r2SCAN run on titanium zirconium molybdenum carbide Ti₂ZrMoC₄ [C2/m, no. 12], (001) in-plane biaxial strain of -0.5% finished: atomic volume = 10.8 Å3/atom
SevenNet-l3i5 (machine-learned potential) run on xenotime YPO4 [I41/amd] finished: atomic volume = 12.3 Å3/atom; vs experiment: volume = 11.87 Å³/atom (diffraction)
PET-OMat-S (machine-learned potential) run on SbFe3O6 [R3] finished: K0 = 146 GPa
MACE-MPA-0 (machine-learned potential) run on layered Li₂MnO₃, (001) in-plane biaxial strain of -1.5% finished: atomic volume = 8.5 Å3/atom; vs experiment: unstrained Li2MnO3 (C2/m): volume = 8.32 Å³/atom (diffraction)
LDA run on GeSi₂O₆ [C2, no. 5], +2% strain applied along the [001] axis finished: theoretical minimum direct energy gap = 4.532 eV
r2SCAN run on Ti₃TaSi₃Ge [Pm, no. 6] (remark: doubtful: it includes the strain energy of another functional's geometry) finished: formation energy = -0.65 eV per atom
PBEsol run on rhombohedral LaAlO₃, (112̄0) in-plane biaxial strain of +2% finished: theoretical minimum direct energy gap = 3.447 eV; vs experiment: unstrained LaAlO3 (R-3c): band gap = 5.6 eV (single crystal, optical measurement)
r2SCAN run on Si3C [P-4m2], +3.6% biaxial strain in the (001) plane finished: lowest zone-center optical phonon frequency (negative if imaginary) = 206.7 1/cm
PBEsol run on strontium yttrium gallium oxide SrYGaO₄ [I4mm, no. 107] finished: formation energy = -2.81 eV per atom
PBE run on TiMn₅Sn₂ intermetallic [Amm2, no. 38], (100) in-plane biaxial strain of +1.5% (remark: doubtful) finished: net magnetic moment μ = 1.18 μB/atom
LDA run on magnesium tin oxide MgSnO₂ [P4mm, no. 99], P = 2 GPa finished: atomic volume = 15.5 Å3/atom
MACE-MPA-0 (machine-learned potential) run on Sc₂NbVAl₄Sb₄ [C222, no. 21], (010) in-plane biaxial strain of -1.6% finished: strain energy = 5.769 meV/atom, average in-plane stress (σxx + σyy)/2 (tensile > 0) = -3.055 GPa
r2SCAN run on silver sulfide Ag₈S [F4̄3m, no. 216] finished: theoretical energy band gap = 0.00 eV
PW91 run on strontium calcium copper oxide SrCaCu₂O₄ [I4/mmm, no. 139], (001) in-plane biaxial strain of -1% finished: electronic density of states near the Fermi level (within about 0.2 eV) = 0.185 states/eV per atom, strain energy = 3.300 meV/atom, average in-plane stress (σxx + σyy)/2 (tensile > 0) = -3.935 GPa
GW (G₀W₀@PBE) run on cubic CsI finished: theoretical energy band gap = 5.49 eV; vs experiment: band gap = 6.2 eV
PBE run on hafnium cobalt platinum silicide Hf₂CoPt₃Si₄ [P4̄m2, no. 115], (001) in-plane biaxial strain of +3% finished: out-of-plane strain ε⊥ for the (001) orientation = -3.250 %